- V4SiTe8 (space group F-43m, no. 216): PET-OMat-S (machine-learned potential) ΔHf -0.29 eV atom⁻¹
- NbNiSi (space group I4/mmm, no. 139): r2SCAN intrinsic resistivity at 300 K 27.8 μΩ-cm
- InGa3P2As2 (space group P3m1, no. 156), at 2 gigapascals: HSE06 lowest zone-center optical phonon frequency (negative if imaginary) 48.33 cm^-1
- ZrNbFe2 (space group P4/mmm): r2SCAN lowest zone-center optical phonon frequency (negative if imaginary) 107.8 cm^-1
- CdTi2C (space group Cm, no. 8): vdW-DF-C09 DOS within ~0.4 eV of EF 0.676 states/eV per atom
- GeNH6F (space group R3m, no. 160): LDA atomic volume 9.5 Å^3/atom
- MnRhPtAu (space group Pmmm, no. 47): PET-OMat-S (machine-learned potential) atomic volume 15.3 Å^3/atom
- TiPt5P (space group P4/mmm, no. 123): r²SCAN+rVV10 DOS within ~0.2 eV of EF 0.549 states/eV per atom
- Ge3Si5 (space group R3m), +1.6% uniaxial strain along [0001]: mBJ computed electronic band gap 0.96 eV
- Ta4NiAl (space group I422): PBEsol (remark: doubtful) phonon-limited in-plane resistivity ρab at room temperature 101.9 μΩ-cm, e-ph resistivity at room temperature (I ∥ c) 96.27 μΩ-cm, λep 1.121, conduction-electron mean free path at room temperature 1.398 nm
- beta-Sn (space group I41/amd, no. 141), +1% uniaxial deformation along [100]: r2SCAN atomic volume 27.7 Å^3/atom [expt.: unstrained Sn (I41/amd): volume = 27.06 Å³/atom (298 K, diffraction)]
- Ca2GeS3 (space group P-3m1, no. 164): HSE06 computed minimum direct band gap 2.547 eV, directionally averaged hole effective mass (harmonic mean) 0.742 m_0
- TiPd5Si4 (space group P4/mmm), on the lattice of TiRu5Si4: r²SCAN+D3(BJ)-ATM DOS within ~0.2 eV of EF 0.441 states/eV per atom, spin polarization near the Fermi level 6.01 %, highest spin magnetic moment among all atomic sites 0.726 μ_B
- WMoRhCu (space group Pmmm, no. 47), lattice fixed to that of WMoRhPt: r2SCAN lowest zone-center optical phonon frequency (negative if imaginary) 109.7 cm^-1
- Sb2GeS (space group I-42d): BEEF-vdW computed electronic band gap 0.00 eV
- Al4TeSeS2 (space group R3m), at 4 GPa: rVV10 (remark: without LO-TO splitting) highest Γ-point phonon frequency 473 cm^-1
- SiF4 (space group I-43m, no. 217), at 2 gigapascals: PET-OMat-S+D3(BJ) (machine-learned potential) (remark: without LO-TO splitting) highest Γ-point phonon frequency 941 cm^-1
- YNi3Au2 (space group P6/mmm): HSE06 (remark: without LO-TO splitting) highest Γ-point phonon frequency 256 cm^-1
- TlGaF6 (space group R-3, no. 148): DD-RSH-CAM computed electronic band gap 8.42 eV
- Ag2PbCdCl6 (space group R3, no. 146): DD-r²SCANH computed electronic band gap 5.24 eV
- TiMo3CN (space group Imm2): PBEsol incompressibility 268 GPa
- CaV2O6 (space group C2/m, no. 12), -1.5% biaxial strain parallel to (001): PET-MAD-S 1.6 (machine-learned potential) atomic volume 14.2 Å^3/atom
- MgTaRu2 (space group P4/mmm, no. 123): WC DOS within ~0.2 eV of EF 0.572 states/eV per atom, Fermi-surface average of vF 4.599 10⁵ m/s
- HfCu2 (space group P6/mmm, no. 191), (0001) biaxial strain, ε∥ = +2.25%, ε⊥ = 0: SG4 lowest zone-center optical phonon frequency (negative if imaginary) 112.1 cm^-1